Computed values

Within r2SCAN, Gd₂AuGe₆ [C2/m] is found to have a density of 8.47 g/cm³, an energy above competing phases of 28 meV/atom, a cohesive energy of 4.35 eV/atom and a states at Fermi level of 0.28 per eV per atom. TiIr2 [Pnma] was studied in PBE, where its calculated band gap equals 0.0 eV. Within HSE06, cubic perovskite CsCaF3 [Pm-3m] is found to have a magnetic moment of 0.0 μB per atom. Measurements on LaAlO3 (perovskite, R-3c) find a density of 6.532 g/cm³ (from unit-cell volume). rhombohedral perovskite LaAlO₃ (non-spin-polarized) was studied in r2SCAN, where its density equals 6.51 g/cm³ and its cohesive energy equals 6.83 eV/atom. Within r2SCAN+U, LaYMn2O6 [R3] is found to have a volume of 12 Å³ per atom. Within r2SCAN, Ti₂P [P6̄2m] is found to have a magnetic moment of 0.0 μB per atom. In the lab, ScAlO3 (Pnma) shows a volume of 9.30 Å³/atom (293 K, diffraction). ScAlO₃ perovskite was studied in HSE06, where its volume equals 9 Å³ per atom. Ta₃Re₂Ir [P3̄m1] was studied in PBE, where its calculated band gap equals 0.0 eV.